Calculated properties

At the DFT-LDA level, Hf1 O6 Sn2 (space group No. 162) (remark: without LO-TO splitting) shows a highest Γ-point phonon frequency of 723 1/cm.

At the DFT-LDA level, As1 H2 Rb1 (space group No. 44) (remark: without LO-TO splitting) shows a highest Γ-point phonon frequency of 2017 1/cm.

At the r2SCAN+D4 level, F1 H1 O1 Th1 (space group No. 166) (remark: without LO-TO splitting) shows a highest Γ-point phonon frequency of 1427 1/cm.

At the DFT-LDA level, Li4CuNCl2 (space group Immm) (remark: without LO-TO splitting) shows a highest Γ-point phonon frequency of 861 1/cm.

At the PET-OMat-S (machine-learned potential) level, Cd2Zn3Se3Te2 (space group R3m) (remark: without LO-TO splitting) shows a highest Γ-point phonon frequency of 217 1/cm.

At the PET-OMat-S (machine-learned potential) level, Au1 Ge1 In2 Sr1 (space group No. 107) (uniaxial strain ∥ [110]: +0.5%) (remark: without LO-TO splitting) shows a highest Γ-point phonon frequency of 182 1/cm.

According to PET-MAD-S 1.6 (machine-learned potential), Ag2 Al1 Sr1 (space group No. 166) (remark: without LO-TO splitting) has a highest Γ-point phonon frequency of 248 1/cm.

According to r²SCAN, Au2 Mo1 Pd2 (space group No. 164) (remark: without LO-TO splitting) has a highest Γ-point phonon frequency of 228 1/cm.

According to r²SCAN, Al3 In1 N4 (space group No. 156) (remark: without LO-TO splitting) has a highest Γ-point phonon frequency of 836 1/cm.

According to GGA-PBEsol, wurtzite gallium mononitride (+3% isotropic strain within the (10-10) plane) (remark: without LO-TO splitting) has a highest Γ-point phonon frequency of 632 1/cm. In the lab, unstrained GaN (P63mc) shows a highest zone-centre phonon of 692 cm⁻¹ (300 K, inelastic x-ray scattering).

At the BEEF-vdW level, Ga1 O1 Sc3 (space group No. 221) (in the Sc3FeO lattice) (remark: without LO-TO splitting) shows a highest Γ-point phonon frequency of 505 1/cm.

According to r²SCAN, zinc-blende SiGe (+1.2% isotropic strain within the (111) plane) (remark: without LO-TO splitting) has a highest Γ-point phonon frequency of 412 1/cm. When Si0.5Ge0.5 (diamond-type random alloy, Fd-3m) is measured, the highest zone-centre phonon is 490 cm⁻¹ (film, 300 K, Raman scattering).

According to r²SCAN, Ge3 Si5 (space group No. 160) (uniaxial strain ∥ [0001]: +1.6%) (remark: without LO-TO splitting) has a highest Γ-point phonon frequency of 492 1/cm.

According to HSE, MgTe2 (magnesium ditelluride) (space group No. 58) (remark: without LO-TO splitting) has a highest Γ-point phonon frequency of 228 1/cm.

At the GGA-PBEsol level, C1 N1 Nb2 Ru2 (space group No. 6) (remark: without LO-TO splitting) shows a highest Γ-point phonon frequency of 623 1/cm.

At the HSE06+D3 level, HI (hydrogen iodide) (space group No. 36) (under 1 GPa) (remark: without LO-TO splitting) shows a highest Γ-point phonon frequency of 2112 1/cm.

According to SevenNet-l3i5 (machine-learned potential), Ag5 Ga1 Sr1 (space group No. 119) (remark: without LO-TO splitting) has a highest Γ-point phonon frequency of 167 1/cm.

According to GGA-PBEsol, Ga3AlPSb3 (space group Amm2) (remark: without LO-TO splitting) has a highest Γ-point phonon frequency of 347 1/cm.

At the MACE-MPA-0 (machine-learned potential) level, Bi1 Cu1 In2 Sn1 (space group No. 156) (remark: without LO-TO splitting) shows a highest Γ-point phonon frequency of 130 1/cm.

According to GGA-PBEsol, CdGa2Se4 (space group P-42m) (on the lattice of ZnGa2Se4) (remark: without LO-TO splitting) has a highest Γ-point phonon frequency of 271 1/cm. When unstrained CdGa2Se4 (I-4) is measured, the highest zone-centre phonon is 257 cm⁻¹ (single crystal, room-temperature Raman).

According to r²SCAN, Sr5Se4Te (space group Immm) (on the lattice of Ba5Se4Te) (remark: without LO-TO splitting) has a highest Γ-point phonon frequency of 149 1/cm.

According to GGA-PBEsol, WTaGe2Si2 (space group Cm) (remark: without LO-TO splitting) has a highest Γ-point phonon frequency of 370 1/cm.

According to r²SCAN, Br1 K2 O6 Y1 (space group No. 225) (remark: without LO-TO splitting) has a highest Γ-point phonon frequency of 739 1/cm.

At the PET-OMAD-S (machine-learned potential) level, Cd1 In2 Mg1 Pt2 (space group No. 115) (+1% isotropic strain within the (001) plane) (remark: without LO-TO splitting) shows a highest Γ-point phonon frequency of 239 1/cm.